Computed values

Si3GeSn2 in P3m1 by PBE+SOC => D(E) averaged from about 0.4 eV below to about 0.4 eV above EF 0.045 states/eV per atom
fcc Cu(110) surface, 7.5 Å film by DFT-LDA (remark: doubtful: it includes the strain energy of another functional's geometry) => γ_surf 2.3 J m⁻²; vs measured: Cu (Fm-3m): mean surface energy = 1.65 J/m²
InAlPSb(11-20) surface in P3m1, 8.5 Å film by SevenNet-0 (machine-learned potential) => γ_surf 0.3 J m⁻²
TaSnTe4 in P2/m, 2D sheet, 2 layers by DFT (PBEsol) => WF 5.2 eV
Zr2Ta5C7 in P-1, W on the Ta site (W_Ta) (site 1 of 3), 1 in 10 by PET-OMat-S (machine-learned potential) => energy of substitution 1.8 eV
Mo2S2SeTe in P3m1, P on the Se site (P_Se), 1 in 4 by r2SCAN+rVV10 (remark: doubtful: it includes the strain energy of another functional's geometry) => energy of substitution 1.1 eV
MoWSi2O8 in Immm by DFT (PBEsol) => net spin moment 0.0 Bohr magnetons per atom
LaYTaNbO8 in C2 by r2SCAN meta-GGA => calculated band gap 4.2 eV
Sc2TaNbO8 in P2 by HSEsol => calculated band gap 5.2 eV
Ta2O5(010) surface in Cmmm, 19.7 Å film by vdW-DF-cx => CBM depth below vacuum 4.7 eV; vs measured: Ta2O5 (phase not stated): electron affinity = 3.3 eV
α-CaH2(010) surface, 3.6 Å film by DFT (PBE) => CBM depth below vacuum 1.9 eV
RbAu in Pm-3m by DFT (PBE) => lattice parameter a 4.198 Å, density ρ 6.340 g/cm3, mean nearest-neighbor separation 3.635 Å, minimum atomic pair distance r_min 3.635 Å; vs measured: a = 4.107 Å (diffraction), density = 6.78 g/cm³ (CsCl type)
Sc4AlN5 in I4/mmm by PET-MAD-S 1.6 (machine-learned potential) => enthalpy of formation -2.0 eV atom⁻¹
RuO2 in P42/mnm, (100) surface, 8.9 Å film by DFT (PBEsol) => D(E) averaged from about 0.2 eV below to about 0.2 eV above EF 0.550 states/eV per atom
WMoSi4(100) surface in C2/m, 7.8 Å film by DFT (PBEsol) => WF 4.5 eV
CdI2 in R3m, sheet, 2 layers by HSE06+D3(BJ) => ionization energy 6.9 eV